DFT results

Task: estimate the r²SCAN result for the barium holmium palladium oxide BaHo2PdO5 [P4/mbm, No. 127].
Answer: low-frequency dielectric constant 23

Task: estimate the r2SCAN and r2SCAN+rVV10 result for C4H7KO6 [Cc, No. 9].
Answer: low-frequency dielectric constant 5

Task: estimate the r²SCAN result for the calcium palladium fluoride CaPdF6 [P-31c, No. 163].
Answer: low-frequency dielectric constant 5

In the lab, Sr(NO3)2 (Pa-3) shows a static permittivity of 5.17 (Sr(NO3)2 structure, polycrystal, 298 K).
Task: estimate the r²SCAN result for strontium nitrate [Pa-3, No. 205].
Answer: low-frequency dielectric constant 6

Experiment gives Ca2MgWO6 (P21/c) a static permittivity of 18.37 (polycrystal, microwave dielectric measurement).
Task: estimate the r²SCAN result for double perovskite calcium magnesium tungstate.
Answer: low-frequency dielectric constant 19

Task: estimate the r²SCAN result for BaAlSiH [P3m1, No. 156].
Answer: low-frequency dielectric constant 18

Q: What does r2SCAN+U and HSE06 give for Fe2O(SO4)2 [C2/m, No. 12]?
A: The low-frequency dielectric constant is 9.

Q: What does r2SCAN and r2SCAN+rVV10 give for the magnesium mercury telluride MgHg2Te3 [Cmc2_1, No. 36]?
A: The low-frequency dielectric constant is 14.

Q: What does r²SCAN give for the bismuth copper sulfide Bi5CuS8 [C2, No. 5]?
A: The low-frequency dielectric constant is 96.

Q: What does r2SCAN and r2SCAN+rVV10 give for CaBiBS4 [C2/m, No. 12]?
A: The low-frequency dielectric constant is 27.

Q: What does r2SCAN and HSE06 give for silver chromium diselenide [R3m, No. 160]?
A: The low-frequency dielectric constant is 21.

Task: estimate the r²SCAN result for cesium sodium hexacyanocobaltate(III) [P2_1/c, No. 14].
Answer: low-frequency dielectric constant 6

Measurements on BN (phase not stated) find a static permittivity of 7.1.
Task: estimate the r²SCAN result for w-BN [P63mc].
Answer: low-frequency dielectric constant 7

Q: What does r2SCAN+U and PBEsol+U give for the strontium iron oxide Sr4Fe4O11 [Cmmm, No. 65]?
A: The low-frequency dielectric constant is 32.

Task: estimate the r²SCAN result for K2Mg(H2P2O7)2·2H2O [P-1, No. 2].
Answer: low-frequency dielectric constant 6

Task: estimate the r²SCAN result for Sm3NS3 [Pnma].
Answer: low-frequency dielectric constant 19

Q: What does r²SCAN give for Ga2Se2S [Cc, No. 9]?
A: The low-frequency dielectric constant is 10.

Task: estimate the r2SCAN and r2SCAN+rVV10 result for the magnesium mercury cadmium sulfide MgHg2CdS4 [I-42m, No. 121].
Answer: low-frequency dielectric constant 13

Q: What does r²SCAN give for Y2Ti2O7 [C2/m]?
A: The low-frequency dielectric constant is 14.

Q: What does r²SCAN give for KNOF2 [Pnma, No. 62]?
A: The low-frequency dielectric constant is 6.

Q: What does r²SCAN give for Cd2SnSiP4 [I-4]?
A: The low-frequency dielectric constant is 13.

Task: estimate the r2SCAN and r2SCAN+rVV10 result for Tl2GeS3 [P-1, No. 2].
Answer: low-frequency dielectric constant 20

As measured, Si (Fd-3m) has a static permittivity of 11.9 (diamond structure, 298 K).
Q: What does r²SCAN give for diamond cubic silicon [Fd-3m, No. 227]?
A: The low-frequency dielectric constant is 12.

Q: What does r²SCAN give for Sr6YAl(BO3)6 [R-3, No. 148]?
A: The low-frequency dielectric constant is 10.